| Formula | Symmetry | Case | measured | Method | Remark | Result |
|---|---|---|---|---|---|---|
| Na2TlBiI4Br2 | P1 | - | - | DFT-HSE06 | - | computed lowest direct bandgap 3.138 eV |
| MgHg2S3 | P3m1 | - | - | DFT-r2SCAN | - | computed lowest direct bandgap 0.467 eV |
| AlPS4 | I-4 | -2% biaxial strain in the (001) plane | - | DFT-r2SCAN | - | computed lowest direct bandgap 3.058 eV |
| Cu2GeS2Se | No. 44 | (001) in-plane biaxial strain of +0.5% | - | HISS | doubtful | computed lowest direct bandgap 1.218 eV |
| K2PtCl4 | No. 123 | - | - | DFT-r2SCAN | - | computed lowest direct bandgap 2.130 eV |
| B4NAs2Sb | No. 121 | 0.5 GPa | - | N12-SX | - | computed lowest direct bandgap 2.189 eV |
| CuAgB2S2Se2 | No. 5 | (010) in-plane biaxial strain of +0.8% | - | HISS | - | computed lowest direct bandgap 3.210 eV |
| Rb4SeTe | No. 166 | (11-20) in-plane biaxial strain of -1.2% | - | GW (G0W0 from r²SCAN) | - | computed lowest direct bandgap 3.461 eV |
| MgCdS2 | No. 115 | (001) in-plane biaxial strain of -1.2% | - | mBEEF | - | computed lowest direct bandgap 2.971 eV |
| Sn3O4 | No. 14 | +3.6% equibiaxial strain in (100), other strain components zero | - | DFT-HSE06 | - | computed lowest direct bandgap 3.075 eV |
| Cu2ZnSnS3Se | P1 | - | - | DFT-HSE06 | - | computed lowest direct bandgap 1.288 eV |
| Cs3RbCu2P2 | Pm | -1.2% biaxial strain in the (100) plane | - | DFT-PBEsol | - | computed lowest direct bandgap 0.909 eV |
| MoTe2 | No. 187 | (0001) in-plane biaxial strain of +3% | MoTe2 (P63/mmc): smallest direct gap 1.06 eV (roughly, as the A exciton's energy, at an unstated temperature, by spectroscopic ellipsometry, on exfoliated multilayer flakes) | RS-DDH | - | computed lowest direct bandgap 1.163 eV |
| SrCaMgS3 | No. 15 | - | - | CAM-B3LYP | - | computed lowest direct bandgap 6.896 eV; G_Hill 37.77 GPa; isotropic Young's modulus in the Voigt–Reuss–Hill (VRH) scheme 93.78 GPa; Poisson's ratio (Hill) 0.241; polycrystalline longitudinal elastic wave velocity vl 6.091 km s⁻¹; polycrystalline transverse sound velocity 3.555 km s⁻¹ |
| KNa2POS3 | No. 8 | +4.5% equibiaxial strain in (001), other strain components zero | - | revM06 | - | computed lowest direct bandgap 5.934 eV |
| Mo2SSeTe2 | No. 160 | - | - | DFT-HSE06 | - | computed lowest direct bandgap 1.192 eV |
| NaSr2InI2Br4 | No. 1 | 2 GPa | - | r²SCAN+D3(BJ) | - | computed lowest direct bandgap 3.577 eV |
| CdZn3Se3Te | No. 8 | - | - | MN12-SX | - | computed lowest direct bandgap 1.239 eV |
| AuGaO2 | No. 166 | 20 GPa | - | DFT-HSE06 | - | computed lowest direct bandgap 2.444 eV |
| MgHgSe2 | No. 156 | in the unit cell of MgHgS2 | - | DD-RSH-CAM | - | computed lowest direct bandgap 1.696 eV |
| ZnSnF6 | R-3 | +3% biaxial strain in the (0001) plane, other dimensions held | - | DFT-HSE06 | - | computed lowest direct bandgap 6.290 eV |
| Zr2SnS2Se4 | No. 156 | uniaxially strained by +2.4% along [11-20] | - | rVV10 | - | computed lowest direct bandgap 0.736 eV |
| InBrI2 | Cm | - | - | BEEF-vdW | - | computed lowest direct bandgap 1.652 eV |
| RbSrCO3F | No. 187 | (10-10) in-plane biaxial strain of +1% | - | M06-SX | - | computed lowest direct bandgap 6.138 eV |
| Cs2NaLiTe2 | No. 115 | - | - | DFT-HSE06 | - | computed lowest direct bandgap 3.183 eV |
| Li2BaZrO4 | I-42m | - | - | DD-RSH-CAM | - | computed lowest direct bandgap 7.392 eV |
| GeSiN2O | Cm | +1.5% biaxial strain in the (001) plane | - | DFT-HSE06 | - | computed lowest direct bandgap 5.330 eV |
| Al3As2Sb | No. 31 | - | - | HSEsol | - | computed lowest direct bandgap 1.267 eV |
| HfTi3O8 | No. 6 | - | - | DFT-HSE06 | - | computed lowest direct bandgap 4.845 eV |
| LiO | No. 136 | 12 GPa | LiO (P63/mmc) at ambient pressure: optical gap 3.0 eV (powder, 295 K, UV/Vis diffuse reflectance) | DFT (LDA) | - | computed lowest direct bandgap 3.306 eV |
| InGa6P7 | No. 44 | (001) in-plane biaxial strain of +0.8% | - | DFT (LDA) | - | computed lowest direct bandgap 1.213 eV |
| LuFCl2 | No. 15 | - | - | DSH | - | computed lowest direct bandgap 8.030 eV |